monoclinic HBiSe$_{2}$O$_{6}$ in Cc, No. 9, atomically thin sheet, 1L
functional: HSEsol+SOC
remark: doubtful
m$_{e}$*: 1.67 m₀

hexagonal Cu$_{3}$Sn(0001) surface in P6$_{3}$/mmc, No. 194, thickness t = 8.5 Å
functional: r²SCAN
mean density of states in a window of roughly ±0.2 eV centred on E$_{F}$: 0.270 states/eV per atom

Ba2BiTaO6 in R-3
functional: HLE16
calculated largest E$_{g}$ near the Fermi energy: 3.027 eV
calculated energy of the lowest unoccupied state relative to the highest occupied state: 3.027 eV
experiment: Ba2BiTaO6 (R-3): band gap = 3.2 eV (film, 40 nm, optical absorption)

Cs2SiH6 in P-3m1, neutral Si vacancy, 54-atom cell, from the pure elements
functional: r2SCAN+SOC
remark: doubtful: it includes the strain energy of another functional's geometry
defect formation energy: 2.20 eV

orthorhombic MgScAlO$_{4}$ in Imma, No. 74, neutral F$_\text{i}$, supercell size: 28 atoms, reference: pure elements
functional: SevenNet-l3i5 (machine-learned potential)
defect formation energy: 0.60 eV

La2Rh2Au in P4/mbm, (100) surface, 3.7 Å film
functional: HSE
work function φ: 2.67 eV

orthorhombic WOF$_{3}$ in Cmcm, No. 63, atomically thin sheet, 1L
functional: rVV10
mean density of states in a window of roughly ±0.2 eV centred on E$_{F}$: 0.884 states/eV per atom

tetragonal In$_{2}$Al$_{3}$Sb$_{5}$ in I$\bar{4}$m2, No. 119
functional: r2SCAN+SOC
remark: doubtful
m$_{e}$*: 0.07 m₀

Ge7Si in P21/m, neutral Si-on-Ge antisite (site 5 of 7), 64-atom cell, Ge-rich
functional: SOGGA11
remark: doubtful: it includes the strain energy of another functional's geometry
defect formation energy: -0.09 eV

YCuPb, (10$\bar{1}$0) slab, t ≈ 8 Å, outermost Cu atoms replaced with Ag
functional: HSE
calculated VBM–CBM gap: 0.00 eV

monoclinic Co$_{6}$Ga$_{4}$SnGe$_{3}$ in C2, No. 5
functional: r²SCAN
average volume per atom: 13.3 Å³ per atom

monoclinic Nb$_{2}$VS$_{6}$ in Cm, No. 8
functional: rVV10
compression modulus: 50 GPa